First-principles data

We ran rVV10 on monoclinic Sb$_{2}$Se$_{2}$S [C2/m, monoclinic] and found that its volume per atom is 27.1 Å3/atom.
When Li4ZnCuAl2 [Cmmm] is calculated with DFT (r2SCAN), the heat of formation is -0.10 eV per atom.
We ran PET-OMAD-S (machine-learned potential) on Al4PAs3 [R3m] (at 2 GPa) and found that its volume per atom is 21.7 Å3/atom.
We ran DFT (r2SCAN) on trigonal MoSi$_{2}$C$_{3}$ [P3m1, trigonal] and found that its heat of formation is 0.04 eV per atom.
When tetragonal NaGaSe$_{2}$ [I$\bar{4}$2d, tetragonal] is calculated with TASK, the hole eff. mass (directional harmonic avg.) is 0.697 m_e.
In the lab, GeO2 (P42/mnm) shows a volume of 9.26 Å³/atom (diffraction). When GeO2 [Pa-3] is calculated with DFT (r2SCAN), the volume per atom is 8.6 Å3/atom.
We ran hybrid DFT (HSE06) on Pt2AgGa [P4/mmm] and found that its bulk modulus K is 168 GPa.
We ran HISS on Nb3WCN2 [Imm2, No. 44] and found that its volume per atom is 11.5 Å3/atom.
We ran RPA@r2SCAN on tetragonal MoIrGeSi [P4mm, tetragonal] and found that its heat of formation is -0.10 eV per atom.
We ran optB88-vdW on tetragonal CaCu$_{2}$SiO$_{4}$ [I$\bar{4}$2m, tetragonal] (remark: doubtful) and found that its hole eff. mass (directional harmonic avg.) is 2.789 m_e.
As measured, TiO2 (I41/amd) has a volume of 11.36 Å³/atom (diffraction). We ran SCAN+rVV10 on anatase titanium dioxide [I4$_{1}$/amd, tetragonal] and found that its volume per atom is 11.4 Å3/atom.
We ran DFT (r2SCAN) on orthorhombic Y$_{4}$AsTe$_{3}$ [Cmmm, orthorhombic] and found that its heat of formation is -1.66 eV per atom.
We ran DFT (PBEsol) on trigonal Al$_{3}$N$_{2}$P [P31m, trigonal] and found that its hole eff. mass (directional harmonic avg.) is 0.582 m_e, its modulus of rigidity (Hill average) is 74.82 GPa, its VRH-averaged elastic modulus E is 190.9 GPa, its C11 is 249.7 GPa and its C12 is 95.70 GPa.
When tetragonal NaPVO$_{4}$ [I$\bar{4}$, tetragonal] is calculated with DFT (r2SCAN) (remark: doubtful: the run may have ended in a false, metastable or unconverged electronic or spin state), the electronic density of states near the Fermi level (within about 0.2 eV) is 0.726 states/eV per atom and the spin polarisation in the vicinity of the Fermi level is 100 %.
We ran SevenNet-0 (machine-learned potential) on tetragonal TiTaV$_{2}$Ge$_{2}$ [P4mm, tetragonal] and found that its C44 is 50.63 GPa and its ν (Hill average) is 0.422.
We ran DFT (r2SCAN) on Cs2AlH5 [P4/mmm] (remark: without LO-TO splitting) and found that its ω$_{max}$(Γ) is 1510 cm-1.